Simulation summary

Compound, Symmetry, Case, Theory, Remark, Result, measured
orthorhombic HfTi2Cr, Immm, -, DFT (PBEsol), -, density of states within about 0.2 eV of the Fermi energy 1.149 states/eV per atom; avg. Fermi velocity vF 2.732 10⁵ m/s, -
CaMg2Pd3, P4/mmm, on the lattice of CaMg2Ag3, optPBE-vdW, -, lowest Γ-point phonon frequency excluding acoustic modes (imaginary reported as negative) 54.71 cm^-1, -
KLuIn2Br6, R3, -, DFT (PBEsol), -, Debye characteristic temperature from elastic data 86.47 K, -
monoclinic HfZrSe2Te2, C2/m, "(100) biaxial strain, ε = -2.4%", rev-vdW-DF2, -, computed band gap Eg 0.0 eV, -
orthorhombic MnGeO3, Pmma, -, r2SCAN+rVV10, not the ground state, ρ 4.822 g cm⁻³; mean nearest-neighbour (NN) spacing 1.817 Å; unit cell dimension b 3.051 Å; mean distance d_avg of the 4 nearest atoms from the Mn site 2.044 Å, "MnGeO3 (orthopyroxene (enstatite type), Pbca): density 4.777 g/cm³ (X-ray lattice constants)"
monoclinic As2Se3, P21/c, "(010) biaxial strain, ε = +0.75%", TASK, -, computed Eg^dir 2.299 eV, "unstrained As2Se3 (phase not stated): smallest direct gap 2.0 eV (single crystal, 300 K, optical absorption)"
orthorhombic Cs2AuAs, Cmcm, at 4 GPa, TASK, -, computed band gap Eg 1.4 eV, -
hexagonal BeO, P63/m, at 6 GPa, SG4, -, volume per atom 8 Å3/atom, BeO (P63mc) at ambient pressure: volume 6.90 Å³/atom (diffraction)
monoclinic AgCuIn2S2Te2, C2, -, DFT (PBEsol), -, shear modulus (VRH average) 17.91 GPa; Hill Young's modulus EH 48.56 GPa; highest zone-center phonon frequency of the computed cell 279.9 cm^-1; ν_VRH 0.356; vL (polycrystal) 3.760 km/s; transverse wave speed cT in a polycrystalline solid 1.779 km/s, -
hexagonal CuAlS2, P63/mmc, uniaxial strain ∥ [11-20]: +2.4%, DFT-LDA, without LO-TO splitting, highest-frequency Γ mode without LO–TO splitting 501 cm^-1, "unstrained CuAlS2 (I-42d): highest zone-centre phonon 446 cm⁻¹ (single crystal, 300 K, Raman scattering)"
rhombohedral In2Al5Sb4As3, R3m, -, AM05, -, conduction-band effective mass 0.04 mₑ, -
tetragonal AgLa2, P4/mmm, -, r2SCAN+D3(BJ), -, volume per atom 30 Å3/atom, -
orthorhombic SnSiGe2, Pmm2, uniaxial strain ∥ [100]: -0.8%, GFN1-xTB (tight binding), -, volume per atom 25 Å3/atom, -
trigonal MgLaAu2Zn2, P-3m1, -, HSE06 hybrid DFT, doubtful: it includes the strain energy of another functional's geometry, heat of formation -0.6 eV per atom, -
orthorhombic Ir2RhCu, Pmm2, -, DFT-LDA, -, density of states within about 0.2 eV of the Fermi energy 1.046 states/eV per atom; avg. Fermi velocity vF 3.399 10⁵ m/s, -
Ba2Ir, P63mc, -, r2SCAN+SOC, -, computed band gap Eg 0.0 eV, -
Rb2CuF5, P4/mmm, -, r2SCAN meta-GGA, not the ground state, cell length a 6.154 Å; c-axis lattice parameter 3.872 Å; ρ 3.731 g cm⁻³; mean nearest-neighbour (NN) spacing 2.147 Å, -
tetragonal Ca2CuZnO4, P4/mmm, -, DFT (PBEsol), -, heat of formation -1.8 eV per atom, -
tetragonal PbGeTe4, I422, "(001) biaxial strain, ε = -0.5%", HSE06 hybrid DFT, -, density of states within about 0.2 eV of the Fermi energy 0.101 states/eV per atom; strain-induced change in total energy 0.465 meV/atom; direction-averaged in-plane stress σip (positive for tension) -0.469 GPa, -
orthorhombic InGa3PSb2As, Pmm2, -, DFT (PBEsol), -, lowest Γ-point phonon frequency excluding acoustic modes (imaginary reported as negative) 49.39 cm^-1, -
rhombohedral Hf2NbSe6, R-3, -, HSE06+D3(BJ), -, density of states within about 0.2 eV of the Fermi energy 0.341 states/eV per atom, -
tetragonal SrHgIn2Ge, I4mm, -, rev-vdW-DF2, -, heat of formation -0.3 eV per atom, -
tetragonal PtAgCuAl, P42/mmc, -, HSE06 hybrid DFT, -, density of states within about 0.2 eV of the Fermi energy 0.335 states/eV per atom, -
Ba2MgS3, P-3m1, -, vdW-DF-C09, -, conduction-band effective mass 0.42 mₑ, -
CrHfWN3, P3m1, -, r2SCAN meta-GGA, -, lowest Γ-point phonon frequency excluding acoustic modes (imaginary reported as negative) 106.4 cm^-1, -
BaPdZnIn, R3m, -, r2SCAN meta-GGA, -, heat of formation -0.5 eV per atom, -
tetragonal PdPt5Fe2, I4/mmm, -, PET-OMat-S (machine-learned potential), not the ground state, lowest Γ-point phonon frequency excluding acoustic modes (imaginary reported as negative) 53.10 cm^-1, -
tetragonal AgCu7, P4/mmm, -, SevenNet-0 (machine-learned potential), without LO-TO splitting, highest-frequency Γ mode without LO–TO splitting 232 cm^-1, -
tetragonal Ti3MoCo2, P4/mmm, -, HSE06 hybrid DFT, -, volume per atom 14 Å3/atom, -
tetragonal Ti3In, I4/mmm, "+2% strain along [001], no Poisson relaxation", r2SCAN meta-GGA, -, mean nearest-neighbour (NN) spacing 2.865 Å; minimum distance from Ti to its nearest neighbors 2.865 Å; distance from Ti to its farthest first-shell neighbor 3.018 Å, -
TaTi3C2, P-3m1, -, r2SCAN meta-GGA, -, volume per atom 13 Å3/atom, -
Y3ScC2Se2, P3m1, -, PET-OMat-S (machine-learned potential), without LO-TO splitting, highest-frequency Γ mode without LO–TO splitting 529 cm^-1, -